Simulation summary

With r2SCAN+rVV10, we obtain for CaHgO2 [R-3m] a volume of 17.0 Å³ per atom.

With r2SCAN meta-GGA, we obtain for Cs3Ta3O6(BO3)2 [P31m] a volume of 14.0 Å³ per atom.

With r2SCAN+U+rVV10, we obtain for Ni(OH)2 [P-3m1] a volume of 7.6 Å³ per atom. In experiments on it, the volume is 7.80 Å³/atom (293 K, diffraction).

With r2SCAN meta-GGA, we obtain for HoOs3IrP12 [R-3] a volume of 15.5 Å³ per atom.

Calculations on lead(II) selenite [R3m] with r2SCAN+rVV10 yield a volume of 16.4 Å³ per atom. Experimentally, PbSeO3 (P21/m) has a volume of 16.00 Å³/atom (diffraction).

With r2SCAN meta-GGA, we obtain for RbGeF3 [Pna2_1] a volume of 19.6 Å³ per atom.

Calculations on MgFeGe(PO4)3 [R3c] with r2SCAN+U yield a volume of 11.6 Å³ per atom.

With r2SCAN meta-GGA, we obtain for Cs2Rb2Ag2In5GaTe12 [C2/c] a volume of 39.6 Å³ per atom.

With HSE06+D3, we obtain for AgGe2P3 [Cmc21] a volume of 20.2 Å³ per atom.

With r2SCAN meta-GGA, we obtain for Ra3Ba4AcCoHf7O24 [P3] a volume of 14.8 Å³ per atom.

With r2SCAN+U, we obtain for NaGdTiMoO6 [P2_1] a volume of 11.6 Å³ per atom.

Calculations on Ag2AuRhS4 [P2/m] with HSE06 hybrid DFT yield a volume of 20.1 Å³ per atom.

With r2SCAN meta-GGA, we obtain for Ba2MoO4 [I4/mmm] a volume of 15.7 Å³ per atom.

Calculations on InWO4 [C2/m] with HSE06 hybrid DFT yield a volume of 11.9 Å³ per atom.

With r2SCAN+U, we obtain for V2Mo2O11 [P1] a volume of 13.4 Å³ per atom.

Calculations on Tl2InAlTe4 [P4/nbm] with r2SCAN+rVV10 yield a volume of 32.0 Å³ per atom.

Calculations on Fe7Ga [Im-3m] with r2SCAN meta-GGA yield a volume of 11.9 Å³ per atom.

Calculations on Ti3Nb2C3N2 [R-3m] with r2SCAN meta-GGA yield a volume of 10.3 Å³ per atom.

Calculations on GdBO3 [R-3c] with r2SCAN meta-GGA yield a volume of 12.4 Å³ per atom. In experiments on GdBO3 (P63/mmc), the volume is 12.60 Å³/atom (diffraction).

With r2SCAN meta-GGA, we obtain for Cu2ZnSiTe3S [Cm] a volume of 24.2 Å³ per atom.

With r2SCAN+rVV10, we obtain for Rb9In4As7 [Cmce] a volume of 34.4 Å³ per atom.

Calculations on Y5SiS4 [I4/m] with r2SCAN meta-GGA yield a volume of 22.0 Å³ per atom.

Calculations on Sc4Hf2Tc3Al3 [P-3m1] with r2SCAN meta-GGA yield a volume of 18.1 Å³ per atom.

With r2SCAN meta-GGA, we obtain for CuNb3O8 [P2_1/c] a volume of 11.6 Å³ per atom. As measured, CuNb3O8 (P21/c) has a volume of 11.67 Å³/atom (diffraction).

Calculations on MgAu2ThS4 [C2/c] with HSE06 hybrid DFT yield a volume of 26.0 Å³ per atom.

Calculations on TiTaWSb [Pmmm] with r2SCAN meta-GGA yield a volume of 17.3 Å³ per atom.

With r2SCAN+rVV10, we obtain for Ba3Bi4 [P2_13] a volume of 41.6 Å³ per atom.

With r2SCAN meta-GGA, we obtain for VAg4Au4 [I4/mmm] a volume of 17.2 Å³ per atom.

Calculations on LaPd4Ag [Cmmm] with r2SCAN meta-GGA yield a volume of 18.9 Å³ per atom.

Calculations on Ni2GaAl [Fm-3m] with r2SCAN meta-GGA yield a volume of 11.8 Å³ per atom.

With r2SCAN+U, we obtain for TiWO5 [P4/n] a volume of 13.4 Å³ per atom.

With r2SCAN meta-GGA, we obtain for AlB2-type manganese diboride a volume of 7.9 Å³ per atom. In the lab, MnB2 (P6/mmm) shows a volume of 7.92 Å³/atom (diffraction).